{"formula": "orthorhombic NiPdZn10", "sg": "Imm2, no. 44", "case": "+2.25% uniaxial deformation along [010], cell otherwise fixed", "xc": "MACE-MPA-0 (machine-learned potential)", "strain energy [meV/atom]": 2.981, "uniaxial stress (tension positive) [GPa]": 2.897}
{"formula": "monoclinic Li2CuBiS4", "sg": "Pc, no. 7", "xc": "r²SCAN", "calculated density [g cm⁻³]": 3.953, "average nearest-neighbour interatomic distance [angstrom]": 2.345, "a-axis length [angstrom]": 6.458, "length of lattice vector b [angstrom]": 6.799, "unit cell dimension c [angstrom]": 10.22, "∠(a, c) of the conventional cell [degrees]": 129.1}
{"formula": "double perovskite LiLa2NbO6", "case": "+1.2% biaxial strain parallel to (001)", "xc": "r²SCAN", "volume [A^3/atom]": 13.0}
{"formula": "trigonal VPtSe2Te2", "sg": "P3m1, no. 156", "xc": "TM", "magnetic moment [μB per atom]": 0.24}
{"formula": "tetragonal ordered Sn0.5Ge0.5O2", "sg": "I41/amd, no. 141", "xc": "GGA-PBEsol", "calculated density [g cm⁻³]": 6.138, "average nearest-neighbour interatomic distance [angstrom]": 1.810, "a-axis length [angstrom]": 6.581, "unit cell dimension c [angstrom]": 6.380, "average nearest-neighbor distance at the 8-coordinate Sn site [angstrom]": 2.194}
{"formula": "C11b Cr2Al", "sg": "I4/mmm, no. 139", "case": "under 6 GPa pressure", "xc": "PET-OMat-S (machine-learned potential)", "volume [A^3/atom]": 12.1}
{"formula": "trigonal Ba2NiAg3Si2", "sg": "P3m1, no. 156", "xc": "MACE-MPA-0 (machine-learned potential)", "lowest optical-branch frequency at the BZ center (negative for an imaginary mode) [1/cm]": 36.78}
{"formula": "trigonal ordered GaP0.5As0.5", "sg": "P-3m1, no. 164", "experiment": "GaP0.5As0.5 (alloy, F-43m): band gap = 2.0 eV (300 K)", "xc": "PBEsol+D3(BJ)", "theoretical E_gap [eV]": 0.00}